Task: estimate the PET-OMat-S (machine-learned potential) result for Sn5S2Se2Te in No. 166.
Answer: cell volume per atom 27.5 A^3/atom

Q: What does rigid-ion Morse (force field) give for MgZn3O4 in P3m1 (-1% biaxial strain in the (11-20) plane)?
A: The cell volume per atom is 11.6 A^3/atom.

Q: What does MACE-MPA-0+D3(BJ) (machine-learned potential) give for CdHg2ZnTe4 in No. 25?
A: The cell volume per atom is 33.4 A^3/atom.

Q: What does MACE-MPA-0 (machine-learned potential) give for Sr2RuNbO6 in No. 123 (at 4.5 GPa)?
A: The cell volume per atom is 12.8 A^3/atom.

Task: estimate the MACE-MPA-0 (machine-learned potential) result for LaYO3 in P3m1 (-1.5% uniaxial strain along [1-100]).
Answer: cell volume per atom 15.3 A^3/atom

Q: What does GGA-PBE give for PdTe2 in No. 164 (+1% biaxial strain in the (0001) plane)?
A: The cell volume per atom is 25.3 A^3/atom.
In the lab, unstrained PdTe2 (P-3m1) shows a volume of 23.90 Å³/atom (113 K, diffraction).

Task: estimate the GGA-PBEsol result for CoPdNi2 in No. 25 (+1.2% biaxial strain in the (010) plane).
Answer: cell volume per atom 11.8 A^3/atom

Q: What does GGA-PBEsol give for forsterite (Mg2SiO4) in No. 62 (-1.5% uniaxial strain along [100])?
A: The cell volume per atom is 10.3 A^3/atom.
In the lab, unstrained Mg2SiO4 (Pnma) shows a volume of 10.34 Å³/atom (296 K, diffraction).

Q: What does MACE-MPA-0 (machine-learned potential) give for Ni2GeNb in No. 59?
A: The cell volume per atom is 13.6 A^3/atom.

Q: What does DFT-LDA give for MnSiSb2 in No. 156 (-1.5% biaxial strain in the (0001) plane)?
A: The cell volume per atom is 24.8 A^3/atom.

Task: estimate the SevenNet-l3i5 (machine-learned potential) result for La3ScO6 in No. 6.
Answer: cell volume per atom 15.9 A^3/atom

Q: What does PET-OMat-S (machine-learned potential) give for ScInN2 in No. 187?
A: The cell volume per atom is 14.4 A^3/atom.

Q: What does PET-OMAD-S (machine-learned potential) give for Ta2NbMoC4 in No. 8 (+2.4% biaxial strain in the (001) plane)?
A: The cell volume per atom is 11.1 A^3/atom.

Task: estimate the DFT-LDA result for Zn5HgS3Te3 in P3m1.
Answer: cell volume per atom 24.3 A^3/atom

Task: estimate the GGA-PBE result for HgZnSeTe in R3m.
Answer: cell volume per atom 30.0 A^3/atom

Q: What does GGA-PBEsol give for AuIn4 in No. 68?
A: The cell volume per atom is 24.0 A^3/atom.